{"compound": "rhombohedral LaCuO₃", "measured": "a = 5.499, c = 13.217 Å (diffraction)", "method": "r²SCAN", "unit cell dimension a [Å]": 5.496, "length of lattice vector c [Å]": 13.16, "density ρ [g/cm^3]": 7.247, "⟨d_NN⟩ [Å]": 2.053}